First-principles data

With r2SCAN+rVV10, we obtain for a (11-20)-oriented surface of Li3SbO6H6Cl2 (R-3m) a surface energy γ of 0.5 J m-2. Calculations on Cs6SbTe5O11F7 (P-1) with derived from HSE06, and from the study of self-trapping (r2SCAN+rVV10, with the carrier's self-interaction removed), with any spin-orbit correction yield a theoretical band gap (including any spin-orbit correction) minus the self-trapped hole level depth of 1.70 eV. With an optimally tuned hybrid with spin-orbit coupling, we obtain for Ti3HfMg4N8 (C2/m) a theoretical bandgap of 1.2 eV. Calculations on SnAl2ZnAs4 (I-4) with DFT-r2SCAN yield an atomic volume of 24 Å³ per atom. With r2SCAN+rVV10, we obtain for ZnLi4Ge2Te3S4 (Cc) a total magnetic moment per atom of 0.0 Bohr magnetons per atom. Calculations on MgCs2O2 (Ibam) with DFT-HSE06 yield an atomic volume of 23 Å³ per atom. With RPBE, we obtain for a (100)-oriented surface of CoTeS (Pca21) (slab: large) a COOH adsorption energy (RPBE) of -0.05 eV, a HCOO adsorption energy (RPBE) of -0.36 eV and a difference in adsorption energies ΔΔE_ads(COOH − HCOO) at the RPBE level of 0.31 eV. With r2SCAN+rVV10, we obtain for MgPS3F (R-3) a B0 of 26 GPa. Calculations on K16PdTi15S40 (P1) with r2SCANh yield a theoretical band-gap energy (incl. SOC) of 1.99 eV, a mass per unit volume of 2.47 g cm⁻³ and an energy above the convex hull of competing phases of 36 meV atom⁻¹. Calculations on Pd15Se2 (Pmma) with DFT-r2SCAN yield an atomic volume of 16 Å³ per atom. With DFT-r2SCAN, we obtain for Ir2Co5 (C2/m) an enthalpy of formation of 0.0 eV/atom. Calculations on In2Pt2Sc (Pmmn) with DFT-r2SCAN yield a mass per unit volume of 10.95 g cm⁻³, an energy above the convex hull of competing phases of 10 meV atom⁻¹, a cohesive energy per atom of 4.93 eV/atom and an electronic density of states at the Fermi level N(EF) of 0.46 per eV per atom. Calculations on interstitial H in Pr3Nd2Pt2Bi (I-42m) with DFT-r2SCAN (remark: 4f moments left out) yield an Eb of one added H atom of 1.03 eV, a ΔV on adding one H atom of 2.8 Å^3 and a change in total cell magnetisation on addition of one hydrogen atom of 0.00 μ_B. With DFT-r2SCAN, we obtain for a (10-10)-oriented surface of AuMnS2 (P-6m2) a surface energy γ of 0.3 J m-2. Calculations on the (100) surface of K2PbOTe (P-1) with DFT-r2SCAN yield a surface energy γ of 0.1 J m-2. Calculations on Ag2GeS3 (P21/c) with r2SCAN+rVV10 yield an atomic volume of 22 Å³ per atom. As measured, Ag2GeS3 (Cmc21) has a volume of 22.06 Å³/atom (diffraction). Calculations on Ga2InO3N (Ima2) with DFT-HSE06 yield a theoretical bandgap of 2.1 eV. Calculations on the (21-30) surface of AcBr3 (P63/m) with r2SCAN+rVV10 yield a surface energy γ of 0.3 J m-2. Calculations on Rb2NO2Br (Amm2) with HSE06+D3 yield a theoretical bandgap of 4.6 eV. Calculations on BaVO6As (P21/c) with DFT-r2SCAN yield a low-frequency dielectric constant of 13. With DFT-r2SCAN, we obtain for Nb3PdKO9 (Pnc2) an enthalpy of formation of -2.5 eV/atom. With DD-r2SCANH with spin-orbit coupling, we obtain for CaSrBa2Li2Si2N6 (C2/c) a theoretical bandgap of 3.3 eV. With r2SCAN+rVV10, we obtain for a (101)-oriented surface of Sr3SiO5 (P4/ncc) a surface energy γ of 1.2 J m-2. Calculations on Ti8O15 (P-1) with r2SCAN+U yield a shear modulus of 96 GPa and a Young's modulus (Y) of 248 GPa.